Simulation summary

[DFT-r2SCAN] ordered Sn₀.₅Ge₀.₅O₂ [I4̄m2], P = 5 GPa: unit cell dimension a = 3.834 Å, c lattice constant = 9.581 Å, ρ = 6.022 g cm⁻³, nearest-neighbor distance averaged over all atoms = 1.906 Å, shortest O–neighbor distance in the first coordination shell = 1.853 Å, longest O–neighbour distance in the first coordination sphere = 2.083 Å
[DFT-r2SCAN] zinc silicate phase II, P = 3 GPa: unit cell dimension a = 6.965 Å, c lattice constant = 6.404 Å, ρ = 4.764 g cm⁻³, nearest-neighbor distance averaged over all atoms = 1.723 Å, shortest Si–neighbor distance in the first coordination shell = 1.632 Å, longest Si–neighbour distance in the first coordination sphere = 1.632 Å [observed: Zn2SiO4 (I-42d) at ambient pressure: a = 7.007, c = 6.464 Å (diffraction structure refinement); Zn2SiO4 (willemite, R-3) at ambient pressure: density 4.04 g/cm³ (specific gravity of natural mineral)]